Simulation summary

- InGaAl4P2As4 in Cm: PET-OMat-S (machine-learned potential) formation energy from the elements -0.44 eV atom⁻¹
- Hg4 S1 Se3 in Amm2, no. 38, uniaxial strain ∥ [010]: -1.5%: Stillinger-Weber (force field) volume per atom 29.3 Å^3/atom
- gallium vanadate in F4̄3m, no. 216: DFT-r2SCAN volume per atom 22.2 Å^3/atom
- Al1 In2 Pd9 in Immm, no. 71: DFT-HSE06 volume per atom 15.5 Å^3/atom
- Co1 Fe6 Ni2 Pd3 in C2/m, no. 12: PET-OMat-S (machine-learned potential) bulk elastic modulus 160 GPa
- Ga4As2BiP in I-4: DFT-PBEsol volume per atom 23.9 Å^3/atom
- Cd1 Mg1 O4 Zn2 in Pmm2, no. 25: vdW-DF2 (remark: without LO-TO splitting) highest Γ-point phonon frequency 534 1/cm
- As1 B3 P1 Sb1 in P3m1, no. 156: DFT-r2SCAN direction-averaged hole mass m_h (harmonic mean) 0.236 m₀
- MgLa2 in Cmcm, +0.5% biaxial strain in the (001) plane: DFT-r2SCAN longest La bond length in the first coordination shell 4.193 angstrom, strain along the (001) plane normal -0.306 %
- KYO2 in P63/mmc: PBE0 volume per atom 16.0 Å^3/atom
- ZrAuZnSn in Pmmm: DFT-PBEsol bulk elastic modulus 121 GPa
- Cl1 In1 S2 Sr1 in C2/m, no. 12: DFT-HSE06 calculated smallest valence-to-conduction band gap at the same k-point 2.896 eV
- Ba2 Rh2 Zn1 in R3̄m, no. 166: DFT-HSE06 formation energy from the elements -0.40 eV atom⁻¹
- cadmium selenide in Fm3̄m, no. 225, (110) biaxial strain, ε = -1.2%: DFT-HSE06 (remark: doubtful) calculated VBM–CBM gap 0.49 eV [measured: unstrained CdSe (phase not stated): band gap 1.67 eV (300 K, direct; zincblende and wurtzite not distinguished)]
- Rb4K2Au4BrCl in Imm2: PBEsol+D3 formation energy from the elements -0.72 eV atom⁻¹
- Ag5Si in Amm2: AM05 volume per atom 16.4 Å^3/atom
- m-lanthanum niobate: DFT-PBEsol calculated VBM–CBM gap 3.61 eV [measured: band gap 4.35 eV (monoclinic fergusonite, powder, UV-vis diffuse reflectance)]
- chalcopyrite CdSnSb₂, (100) biaxial strain, ε = -2.4%: DFT-r2SCAN (remark: without LO-TO splitting) highest Γ-point phonon frequency 185 1/cm
- F6 Ge1 Ir1 in R3̄, no. 148: DFT-PBEsol formation energy from the elements -1.66 eV atom⁻¹
- O8 Sn1 Sr1 V2 in P3̄m1, no. 164: HSE06+BSE ground-state direct-exciton binding energy 1.768 eV, first bright exciton energy E_X 3.312 eV, refractive index at 589 nm including excitonic effects 1.958
- Cl1 I5 In2 K1 Y1 in P1, no. 1: DFT-PBEsol volume per atom 42.2 Å^3/atom
- Cu2 Ga1 In1 Se4 in I4̄2m, no. 121: DFT-PBEsol volume per atom 22.7 Å^3/atom
- barium disulfide in Immm, no. 71, (010) biaxial strain, ε = +1.2%: DFT-PBEsol volume per atom 29.7 Å^3/atom [measured: unstrained BaS2 (C2/c): volume 29.04 Å³/atom (diffraction)]
- Al1 Rh2 Zn1 in Fm3̄m, no. 225, uniaxial strain ∥ [001]: +1%: DFT-PBEsol mean density of states in a window of roughly ±0.2 eV centred on E_F 0.282 states/eV per atom, average v_F 7.645 10⁵ m/s, energy relative to the unstrained structure 0.890 meV per atom, uniaxial stress (+ tensile, − compressive) 2.144 GPa